Within r²SCAN, Ba4 Na1 S4 Si1 [I-4, no. 82] is found to have a computed energy band gap of 2.65 eV.
Al2 O6 W1 [P42/mnm, no. 136] was studied in DD-r2SCANH with spin-orbit coupling, where its computed energy band gap equals 3.89 eV.
Within r²SCAN, Hf7 N10 Sc1 [Pm, no. 6] is found to have a computed energy band gap of 0.00 eV.
Ga2TeSe [R3m] was studied in HSE06+D3, where its computed energy band gap equals 1.10 eV. Experiment gives GaTe0.5Se0.5 (alloy, monoclinic, C2/m) a band gap of 1.8 eV (nanostructure, photoluminescence).
Within r2SCAN+rVV10, BAs (boron arsenide) [P63mc, no. 186] is found to have a computed energy band gap of 1.42 eV. As measured, BAs (cubic (zinc blende), F-43m) has a band gap of 1.82 eV (single crystal, 300 K, UV-visible absorption).
Au1 Pd1 Y2 [Fm-3m, no. 225] was studied in r²SCAN, where its computed energy band gap equals 0.00 eV.
Ba2Sc8Pd7Sb8S2 [P-4m2] was studied in r²SCAN, where its computed energy band gap equals 0.00 eV.
Within HSE06, Cl1 Ga1 Mg1 S3 Zn1 [P21/m, no. 11] is found to have a computed energy band gap of 3.59 eV.